[optB86b-vdW] Hf4Se5S3 [Pm, #6], Pm order with 33% unlike pairs: computed minimum direct band gap = 0.511 eV
[GW (G0W0@HSE06)] ZnHgSSe [P3m1, #156]: computed minimum direct band gap = 1.504 eV
[DFT-HSE06] metacinnabar (mercury sulfide), -3.6% uniaxial strain along [111], other dimensions held: computed minimum direct band gap = 0.437 eV, energy relative to the unstrained structure = 10.63 meV atom⁻¹, tension-positive uniaxial stress = -3.525 GPa; vs lab value: HgS (F-43m): optical gap 0.54 eV (film, absorption edge from transmission and reflection)
[HSE06@PBE] K4BeAsP [R3m, #160]: computed minimum direct band gap = 1.680 eV
[DFT-HSE06] GeBiSbSe4, sheet: computed minimum direct band gap = 0.738 eV
[LDA+SOC] SnHgS2 [P-3m1]: computed minimum direct band gap = 0.594 eV
[GW (G0W0@r2SCAN)] KAgO2 [Pmmm, #47]: computed minimum direct band gap = 3.146 eV
[DD-r2SCANH] LiAg2TaSe4 [P-42m, #111]: computed minimum direct band gap = 3.042 eV